Computed values

compound & space group & case & measured & functional & remark & E_vac − EF [eV] \\
\hline
TiSSe & - & two-dimensional crystal & - & rev-vdW-DF2 & doubtful & 5.57 \\
IrPt (112̄0) surface & R3̄m, no. 166 & film thickness 6.9 Å & - & GGA-PBEsol & - & 5.23 \\
NbW2CN2 & C2 & (100) surface, 12.1 Å film & - & r²SCAN & - & 3.57 \\
MnP-type PtSi (001) surface & - & film thickness 11.8 Å & PtSi (Pnma): work function = 4.97 eV & GGA-PBEsol & - & 4.76 \\
SnNiAuIn (112̄0) surface & P3m1, no. 156 & film thickness 4.1 Å & - & GGA-PBEsol & - & 4.33 \\
InNi₂La₂ (101) surface & P4/mbm, no. 127 & film thickness 3.5 Å & - & r²SCAN & - & 2.50 \\
PdCo₆ (100) surface & C2/m, no. 12 & film thickness 12.6 Å & - & vdW-DF-C09 & - & 4.42 \\
NbSe2 & P63/mmc & sheet, 2 layers & NbSe2 (P63/mmc): work function = 5.9 eV & PBE+D3(BJ) & - & 5.56 \\
IrRuSi₂ & - & (110) slab, around 15 angstroms thick, outermost ruthenium swapped out for nickel & - & GGA-PBEsol & - & 4.94 \\
In4TeSeS2 & - & neutral In vacancy (next to 1 In, 1 S and 2 Te) in a sheet, 32-atom cell & - & PBE+D3(BJ) & doubtful & 5.35 \\
SrZn2Si2 & Imm2 & (010) surface, 6.6 Å film & - & GGA-PBEsol & - & 3.57 \\
TaTiSi₄ (100) surface & Pmma, no. 51 & film thickness 7.1 Å & - & DFT-LDA & - & 4.65 \\
AlCuMn₂ (110) surface & Pmmm, no. 47 & film thickness 6.4 Å & - & GGA-PBEsol & - & 4.64 \\
AlInScN₃ (112̄0) surface & P3m1, no. 156 & film thickness 4.7 Å & - & GGA-PBE & - & 4.48 \\
CuSe & P63/mmc & (10-10) surface, 6.7 Å film & - & GGA-PBE & - & 5.36 \\
hcp Cd (101̄0) surface & P6₃/mmc, no. 194 & film thickness 12.7 Å & Cd (P63/mmc): work function = 4 eV (photoelectric) & GGA-PBEsol & - & 4.21 \\